SevenNet-l3i5 (machine-learned potential) predicts that CoNiGeSi [Pmm2] (-1.5% uniaxial strain along [100]) has a total energy per atom referenced to zero strain of 0.484 meV per atom and a σ_uniaxial (tensile > 0) of -0.905 GPa.
PBEsol gives CaSrHf2O6 [Amm2, no. 38] an electron effective mass m* of 0.55 m_e.
PBEsol predicts that LaYTi2O6 [P4/mmm, no. 123] (at 3 GPa) has a volumetric strain of -1.424 %.
PBE gives WMoGeSi3 [P4mm] (+2% biaxial strain in the (001) plane, other dimensions held) a computed band-gap energy of 0.0 eV.
PBE+U gives K5VO4 [Pmmn, no. 59] a net spin moment of 0.2 Bohr magnetons per atom.
r2SCAN predicts that ordered TiSi0.5Ge0.5 [Pmmm, no. 47] has a cell volume per atom of 15 Å³/atom.
PBE predicts that AgCu2Al [R-3m, no. 166] has a formation enthalpy of -0.1 eV per atom.
HSE06 predicts that Mo3CrN4 [C2/m] (+0.5% uniaxial strain along [0001]) has a net spin moment of 0.0 Bohr magnetons per atom.
LAK gives Fe3Mn6GeSi2 [P-3m1, no. 164] a D(E) averaged from about 0.4 eV below to about 0.4 eV above EF of 0.449 states/eV per atom, a spin polarization near the Fermi level of 11.90 % and a maximum local spin moment of 2.949 μ_B.
LDA predicts that molybdenum sulfide selenide [C2/m, no. 12] (under biaxial strain of +1% in the (100) plane) (remark: doubtful) has an electron effective mass m* of 0.63 m_e.
PBEsol gives Cu2InGaTe4 [I-4, no. 82] (ε_[001] = +3%, uniaxial) (remark: doubtful: the gap is so narrow that the bands may be crossed or inverted) a computed smallest direct gap of 0.119 eV. As measured, Cu2InGaTe4 (alloy, I-42d) has a band gap of 1.27 eV (film, optical absorption).
PBE+D3(BJ) predicts that HfWSi2O8 [C2/m] has a D(E) averaged from about 0.4 eV below to about 0.4 eV above EF of 0.220 states/eV per atom.
PBE predicts that LiPF6 [R-3] (+1% biaxial strain in the (0001) plane) has a total energy per atom referenced to zero strain of 0.036 meV per atom and a half-trace of the in-plane stress tensor (compression negative) of 0.263 GPa.
PBEsol predicts that CuAlCr4S8 [F-43m, no. 216] (under biaxial strain of +1% in the (111) plane) has a cell volume per atom of 17 Å³/atom.
rSCAN predicts that cubic double perovskite Sr2GaSbO6 (+2% (110) biaxial strain, out-of-plane dimension fixed) has a computed smallest direct gap of 1.245 eV.
vdW-DF-C09 predicts that tetragonal WO3 [P4/ncc] (at 2 GPa) has a lowest zone-center optical phonon frequency (negative if imaginary) of -68.39 1/cm.